DFT results

At the DFT-PBE level, Ga₆O [R3̄m] shows a computed electronic band gap of 0.00 eV.
At the rVV10 level, WNbS₂Te₂ [P3m1] (uniaxial [112̄0] strain of -3%) shows a computed electronic band gap of 0.00 eV.
At the DFT-HSE06 level, LaOH [Fddd] (pressurized to 3 GPa) shows a computed electronic band gap of 3.20 eV.
At the DFT-PBEsol level, a sheet of WMoS2Se2 (+0.8% biaxial strain in its plane) shows a computed electronic band gap of 1.65 eV.
According to DFT-r2SCAN, a 2D slab of WMoSSe₃ has a computed electronic band gap of 1.69 eV.
Experimentally, S (orthorhombic, Fddd) has a band gap of 2.6 eV. At the DFT-PBEsol level, sulfur (S) [C2/m] shows a computed electronic band gap of 0.00 eV.
According to DFT (LDA), SnSi2O6 [C2] has a computed electronic band gap of 3.25 eV.
According to DFT-PBEsol, In₃GaP₂As₂ [Pmm2] (remark: doubtful: the gap is so narrow that the bands may be crossed or inverted) has a computed electronic band gap of 0.13 eV.
At the DFT-HSE06 level, cubic perovskite lead titanate (Pmmm initial structure) shows a computed electronic band gap of 2.65 eV.
According to DFT-PBE, SnGeSi2O8 [P1] (-0.75% uniaxial strain along [001]) has a computed electronic band gap of 3.23 eV.
At the GFN1-xTB (tight binding) level, ordered Mo₀.₇₅W₀.₂₅S₂ [Imm2] (+0.5% (010) biaxial strain) (remark: doubtful: it relaxed to a cell whose proportions differ from the given one's by over 8%) shows a computed electronic band gap of 0.94 eV.
According to WC, Li₄Mg₂SiSn [Cmm2] has a computed electronic band gap of 0.00 eV.
At the DFT-r2SCAN level, ZrHf₂TiSi₄ [Pmm2] shows a computed electronic band gap of 0.00 eV.
When GeS0.25Se0.75 (alloy, Pnma) is measured, the band gap is 1.27 eV (nanostructure, diffuse reflectance). According to HSE06@PBE, ordered GeS₀.₂₅Se₀.₇₅ [Pmc2₁] (uniaxial [100] strain of -1%) has a computed electronic band gap of 1.29 eV.
According to DFT-PBEsol, HgZnSSe [R3m] (pressurized to 2 GPa) has a computed electronic band gap of 0.00 eV.
According to DFT-r2SCAN, Pb₃SSe₂ [Immm] has a computed electronic band gap of 0.65 eV.
According to DFT (LDA), Fe₃MnPt₃Ni₅ [Pmmm] has a computed electronic band gap of 0.00 eV.
According to revPBE, HfWTi₂O₈ [C222] (+1% (001) biaxial strain) has a computed electronic band gap of 0.00 eV.
According to GW (G0W0@PBE), ordered Ga₀.₅In₁.₅O₃ [R3] has a computed electronic band gap of 2.58 eV.
According to DFT (LDA), ordered Si₁.₅Ge₁.₅N₄ [Pm] has a computed electronic band gap of 3.23 eV.
At the TPSS level, BaRu₂As₂ [I4/mmm] (pressurized to 20 GPa) shows a computed electronic band gap of 0.00 eV.
According to HSE03, AlNbO4 [Pnc2] (-2.25% biaxial strain in the (100) plane) has a computed electronic band gap of 4.32 eV.
At the DFT-PBE level, PbZrO2Se [P4/mmm] (at 2.5 GPa) shows a computed electronic band gap of 0.91 eV.
According to DFT-PBEsol, a 2D slab of iron(II) iodide (FeI₂) (uniaxial strain of -1% parallel to the shortest primitive vector) has a computed electronic band gap of 0.00 eV.
According to HSE03, ordered In₀.₄Al₀.₆As [R3m] has a computed electronic band gap of 1.15 eV.
Experiment gives unstrained ZnO (hexagonal) a band gap of 3.2 eV (300 K, direct). At the DFT-HSE06 level, ZnO [Fm-3m] (on the lattice of NiO) shows a computed electronic band gap of 3.37 eV.
In the lab, TiO2 (phase not stated) shows a band gap of 3.0 eV (298 K). At the DFT (LDA) level, fluorite titanium dioxide shows a computed electronic band gap of 1.03 eV.
According to WC, La₂RuAlO₆ [Fm3̄m] has a computed electronic band gap of 0.00 eV.
In the lab, In0.5Ga1.5O3 (alloy, monoclinic beta-Ga2O3 type (dominant), C2/m) shows a band gap of 4.55 eV (film). At the HSE06@PBE level, ordered In₀.₅Ga₁.₅O₃ [Cm] (pressurized to 3 GPa) shows a computed electronic band gap of 3.45 eV.
When Al2GaN3 (alloy, P63mc) is measured, the band gap is 4.87 eV (film, optical transmittance and reflectance). According to DFT-PBEsol, Al₂GaN₃ [Cm] has a computed electronic band gap of 3.27 eV.
According to MS2, ordered Ge₀.₂₅Si₀.₇₅C [Pmm2] has a computed electronic band gap of 0.00 eV.
According to GW (G0W0@PBE), Al3P2As [P3m1] (+1% uniaxial strain along [0001]) has a computed electronic band gap of 1.90 eV.